According to r²SCAN+D3(BJ), Ta4SeS11 (Pm) (-1% (010) biaxial strain) has a total energy per atom referenced to zero strain of 1.759 meV per atom and an average of the two in-plane principal stresses (tension taken as positive) of -1.441 GPa. According to DFT-r2SCAN, rock-salt VN (Fm-3m) has a volume of 8.7 Å³ per atom. Experimentally, it has a volume of 8.82 Å³/atom (293 K, diffraction).